Simulation summary

Within SCAN, Zn3Au [R-3m] (on the lattice of AuAg3) (remark: doubtful) is found to have a near-Fermi-level density of states (DOS, window half-width ≈ 0.2 eV) of 0.301 states/eV per atom and a Fermi velocity averaged over the Fermi surface of 10.95 10⁵ m/s.
PtRu [R-3m] (+1% biaxial strain in the (0001) plane, other dimensions held) was studied in r2SCAN, where its near-Fermi-level density of states (DOS, window half-width ≈ 0.2 eV) equals 1.379 states/eV per atom, its Fermi velocity averaged over the Fermi surface equals 4.477 10⁵ m/s, its strain energy Es equals 6.113 meV/atom and its direction-averaged in-plane stress σip (positive for tension) equals 6.873 GPa.
Within LDA+SOC, WC-type VN (remark: doubtful) is found to have a near-Fermi-level density of states (DOS, window half-width ≈ 0.2 eV) of 0.166 states/eV per atom.
Ti4CN3 [Pm-3m] (at 5 GPa) was studied in PBE, where its near-Fermi-level density of states (DOS, window half-width ≈ 0.2 eV) equals 0.359 states/eV per atom.
Within revPBE, Al2Cu2Ag2Au3 [P3m1] is found to have a near-Fermi-level density of states (DOS, window half-width ≈ 0.2 eV) of 0.278 states/eV per atom.
Within LDA, SiSbI [P3m1] is found to have a near-Fermi-level density of states (DOS, window half-width ≈ 0.2 eV) of 0.456 states/eV per atom and a Fermi velocity averaged over the Fermi surface of 6.087 10⁵ m/s.
Within PBEsol, ZnMn2Te3 [P-3m1] (-0.5% uniaxial strain along [0001]) is found to have a near-Fermi-level density of states (DOS, window half-width ≈ 0.2 eV) of 0.500 states/eV per atom, a spin polarization P close to the Fermi level of -1.47 % and a largest single-site spin moment (m_max) of 3.656 Bohr magnetons.
Within PBEsol, HfNb3N4 [Pmm2] (+0.75% biaxial strain in the (010) plane) is found to have a near-Fermi-level density of states (DOS, window half-width ≈ 0.2 eV) of 0.351 states/eV per atom, a strain energy Es of 2.386 meV/atom and a direction-averaged in-plane stress σip (positive for tension) of 5.084 GPa.
Si4GeSn3 [Cm] (+2% uniaxial strain along [100]) was studied in vdW-DF-cx, where its near-Fermi-level density of states (DOS, window half-width ≈ 0.2 eV) equals 0.032 states/eV per atom.
Ba2SbTaO6 [P4/mmm] was studied in revPBE, where its near-Fermi-level density of states (DOS, window half-width ≈ 0.2 eV) equals 0.114 states/eV per atom.
CdSe [Fm-3m] was studied in RPBE (remark: doubtful), where its near-Fermi-level density of states (DOS, window half-width ≈ 0.2 eV) equals 0.137 states/eV per atom.
B1 HfC (+1% biaxial strain in the (001) plane) was studied in RPBE, where its near-Fermi-level density of states (DOS, window half-width ≈ 0.2 eV) equals 0.139 states/eV per atom, its strain energy Es equals 4.030 meV/atom and its direction-averaged in-plane stress σip (positive for tension) equals 5.103 GPa.
Within r2SCAN+rVV10, NbVCB [R3m] (+3% uniaxial strain along [0001], other dimensions held) is found to have a near-Fermi-level density of states (DOS, window half-width ≈ 0.2 eV) of 0.479 states/eV per atom, a Fermi velocity averaged over the Fermi surface of 3.802 10⁵ m/s, a strain energy Es of 13.04 meV/atom and a stress along the uniaxial loading direction (positive for tension) of 13.15 GPa.
Within PBE, Be [Fm-3m] is found to have a near-Fermi-level density of states (DOS, window half-width ≈ 0.2 eV) of 0.092 states/eV per atom, an arithmetic mean of the Voigt and Reuss shear moduli of 124.4 GPa, a Young's modulus (Voigt–Reuss–Hill average) of 285.1 GPa, a Poisson's ratio from the Hill-averaged bulk and shear moduli of 0.146, a polycrystalline longitudinal sound velocity of 12.49 km s⁻¹ and a polycrystalline transverse sound velocity of 8.046 km s⁻¹. As measured, Be (P63/mmc) has a shear modulus of 150 GPa (polycrystal), a Young's modulus of 290 GPa (293 K), a Poisson's ratio of 0.032 (polycrystal, 295 K) and a transverse speed of sound of 8.71 km/s. As measured, Be (hcp, P63/mmc) has a longitudinal speed of sound of 12600 m/s, or 12.6 km/s.
Nb3Cr2N5 [P-6m2] was studied in LDA, where its near-Fermi-level density of states (DOS, window half-width ≈ 0.2 eV) equals 0.430 states/eV per atom.
Within PBE, SeMoO6 [P4/mmm] (on the lattice of WMoO6) is found to have a near-Fermi-level density of states (DOS, window half-width ≈ 0.2 eV) of 0.585 states/eV per atom.
PbAlIn2Sr2 [P3m1] (+2.4% uniaxial strain along [1-100]) was studied in PBE, where its near-Fermi-level density of states (DOS, window half-width ≈ 0.2 eV) equals 0.539 states/eV per atom, its strain energy Es equals 1.430 meV/atom and its stress along the uniaxial loading direction (positive for tension) equals 0.746 GPa.
Within LDA, ZrSnTe4 [P2/m] is found to have a near-Fermi-level density of states (DOS, window half-width ≈ 0.2 eV) of 0.484 states/eV per atom.
Within r2SCAN+D3(BJ), ordered Cu3Al0.5Ga0.5 [Pmm2] (on the lattice of Cu6AlSn) is found to have a near-Fermi-level density of states (DOS, window half-width ≈ 0.2 eV) of 0.322 states/eV per atom.
Within r2SCAN, SnRh2V [I4/mmm] (+0.5% biaxial strain in the (001) plane) is found to have a near-Fermi-level density of states (DOS, window half-width ≈ 0.2 eV) of 0.683 states/eV per atom, a Fermi velocity averaged over the Fermi surface of 3.138 10⁵ m/s, a spin polarization P close to the Fermi level of 59.77 %, a largest single-site spin moment (m_max) of 1.739 Bohr magnetons, a strain energy Es of 0.509 meV/atom and a direction-averaged in-plane stress σip (positive for tension) of 1.121 GPa.
ZrMoS4 [P-6m2] (+2% biaxial strain in the (0001) plane) was studied in vdW-DF2 (remark: doubtful), where its near-Fermi-level density of states (DOS, window half-width ≈ 0.2 eV) equals 0.148 states/eV per atom.
WAlCAs [P3m1] was studied in WC, where its near-Fermi-level density of states (DOS, window half-width ≈ 0.2 eV) equals 0.534 states/eV per atom and its Fermi velocity averaged over the Fermi surface equals 6.575 10⁵ m/s.
A 2D sheet of TaS2 was studied in PBE, where its near-Fermi-level density of states (DOS, window half-width ≈ 0.2 eV) equals 0.510 states/eV per atom.
AgMg [R-3m] was studied in PBEsol, where its near-Fermi-level density of states (DOS, window half-width ≈ 0.2 eV) equals 0.317 states/eV per atom and its Fermi velocity averaged over the Fermi surface equals 11.17 10⁵ m/s.
Within rVV10, NbTiN2 [P4/mmm] is found to have a near-Fermi-level density of states (DOS, window half-width ≈ 0.2 eV) of 0.500 states/eV per atom and a Fermi velocity averaged over the Fermi surface of 7.371 10⁵ m/s.
Within PBEsol, Mo2W2NbTa [Amm2] (-2% uniaxial strain along [010]) is found to have a near-Fermi-level density of states (DOS, window half-width ≈ 0.2 eV) of 0.472 states/eV per atom, a strain energy Es of 6.218 meV/atom and a stress along the uniaxial loading direction (positive for tension) of -5.975 GPa.
Within AM05, BiMn [P63/mmc] (-0.75% biaxial strain in the (11-20) plane) is found to have a near-Fermi-level density of states (DOS, window half-width ≈ 0.2 eV) of 0.533 states/eV per atom, a Fermi velocity averaged over the Fermi surface of 5.175 10⁵ m/s, a spin polarization P close to the Fermi level of 0.21 %, a largest single-site spin moment (m_max) of 3.364 Bohr magnetons, a strain energy Es of 0.862 meV/atom and a direction-averaged in-plane stress σip (positive for tension) of -0.819 GPa. When BiMn (P63/mmc) is measured, the ordered moment is 3.9 μB (for Mn, at 5 K, by neutron diffraction, on a single crystal).
Within PW91, AgRu [P4/mmm] is found to have a near-Fermi-level density of states (DOS, window half-width ≈ 0.2 eV) of 1.375 states/eV per atom and a Fermi velocity averaged over the Fermi surface of 3.722 10⁵ m/s.
Ga4Ag3Ba [P4/mmm] was studied in RPBE, where its near-Fermi-level density of states (DOS, window half-width ≈ 0.2 eV) equals 0.469 states/eV per atom.
NiPdTi2Si4 [Pm] (at 3 GPa) was studied in r2SCAN, where its near-Fermi-level density of states (DOS, window half-width ≈ 0.2 eV) equals 0.378 states/eV per atom.
Within PBE+D3(BJ), GeSe2 [P-3m1] is found to have a near-Fermi-level density of states (DOS, window half-width ≈ 0.2 eV) of 0.283 states/eV per atom, a Fermi velocity averaged over the Fermi surface of 3.294 10⁵ m/s, an arithmetic mean of the Voigt and Reuss shear moduli of 17.33 GPa, a Young's modulus (Voigt–Reuss–Hill average) of 44.88 GPa, a C11 of 107.1 GPa and a C12 of 40.50 GPa. Measurements on GeSe2 (amorphous) find a shear modulus of 10 GPa and a Young's modulus of 27.5 GPa.
Ti4Si3Ge [Cmmm] was studied in LAK, where its near-Fermi-level density of states (DOS, window half-width ≈ 0.2 eV) equals 0.474 states/eV per atom.